Simulation summary

orthorhombic CdBa₂Se₃ in Pnma; r2SCAN+rVV10; binding energy of the lowest exciton with the ions' screening: 0.0335 eV; radius of the lowest exciton with the ions' screening: 18.5 Å; phonon energy under which nine tenths of the ions' screening lies: 26 meV; share by which the ions weaken the lowest exciton's binding: 59 %; ratio of the direct exciton's binding energy to the energy of the highest polar phonons: 1.31
Y6Ru2N3 in P4/mmm; r2SCAN+rVV10, from the Fermi surface; mean plasma frequency: 3.69 eV
tetragonal Ag₂F in I4/mmm; r2SCAN+rVV10; volume: 14 Å³/atom; vs observed: Ag2F (P-3m1): volume 14.56 Å³/atom (diffraction)
tetragonal HgAg₂I₄ in I4̄; PBE; energy of formation: -0.3 eV/atom
orthorhombic GeOsS in Pmn2₁; HSE06; computed least direct gap: 1.75 eV
orthorhombic Ni₂SrKN₂ in Pmmm; r2SCAN+rVV10; volume: 18 Å³/atom
tetragonal Ga₂Tc₂LaN in P4/mmm, at: A; a learned potential, harmonic, on a structure that the potential relaxed and DFT didn't; lowest optical phonon at Γ (negative if imaginary) by a learned potential: 113 cm⁻¹; highest phonon at Γ without the LO shift by a learned potential: 403 cm⁻¹; lowest phonon among the waves that double the cell (negative if imaginary) by a learned potential: -180 cm⁻¹; most imaginary phonon (negative, or 0 if there is none) by a learned potential: -180 cm⁻¹; top of the phonon spectrum by a learned potential: 611 cm⁻¹; lowest phonon at A (negative if imaginary) by a learned potential: -180 cm⁻¹
hexagonal RbGe₃TaO₉ in P6̄c2; r2SCAN+rVV10; net moment: 0.0 μB/atom